Volume, by material and method

ZnP4O11 (P21/c)
- experiment: 12.82 Å³/atom (diffraction)
- calculated, DFT-r2SCAN: 12.96 Å³/atom

Na10EuSn12 (I-43m)
- experiment: 30.70 Å³/atom (diffraction)
- calculated, DFT-r2SCAN: 30.81 Å³/atom
- calculated, PBE+U: 31.61 Å³/atom

Chevrel-phase Mo3S4
- experiment: 18.99 Å³/atom (diffraction)
- calculated, SOGGA: 18.4 Å³/atom
- calculated, DFT-r2SCAN: 19.3 Å³/atom
- calculated, BEEF-vdW: 19.56 Å³/atom
- calculated, CHGNet 0.3.0 (machine-learned potential): 19.91 Å³/atom
- calculated, r2SCAN+rVV10: 18.97 Å³/atom
- calculated, MACE-MPA-0 (machine-learned potential): 19.48 Å³/atom
- calculated, DFT-PBEsol: 18.65 Å³/atom
- calculated, PET-MAD-S 1.6 (machine-learned potential): 19.46 Å³/atom

BaPbO3 (C2/m)
- experiment: 15.47 Å³/atom (diffraction)
- calculated, r2SCAN+rVV10: 17.45 Å³/atom
- calculated, DFT-PBEsol: 17.56 Å³/atom
- calculated, DFT-r2SCAN: 17.73 Å³/atom
- calculated, MACE-MPA-0+D3(BJ) (machine-learned potential): 17.89 Å³/atom